DFT results

Calculations on orthorhombic BiCa₈Sb₃O₂ [No. 38] with SevenNet-0 (machine-learned potential) yield an average volume per atom of 26.3 Å³/atom.
Calculations on tetragonal ordered AlSb₀.₈As₀.₂ [No. 82] with PBE yield an average volume per atom of 28.8 Å³/atom.
With PBEsol, we obtain for triclinic Al₄GaInSc₂O₁₂ [No. 1] an average volume per atom of 11.1 Å³/atom.
With PBEsol, we obtain for Sr2TiHfO6 [I4/m] an average volume per atom of 12.6 Å³/atom.
Experimentally, Ge (Fd-3m) has a volume of 22.63 Å³/atom (298 K, diffraction). Calculations on hexagonal-diamond Ge [No. 194] with Tersoff (force field) yield an average volume per atom of 22.6 Å³/atom.
Calculations on monoclinic Ir₅Ru [No. 12] with PET-MAD-S 1.6 (machine-learned potential) yield an average volume per atom of 14.1 Å³/atom.
Calculations on BaSrTi2O6 [P4mm] with r²SCAN yield an average volume per atom of 12.4 Å³/atom.
With PBE, we obtain for monoclinic AlInO₃ [No. 12] an average volume per atom of 11.3 Å³/atom.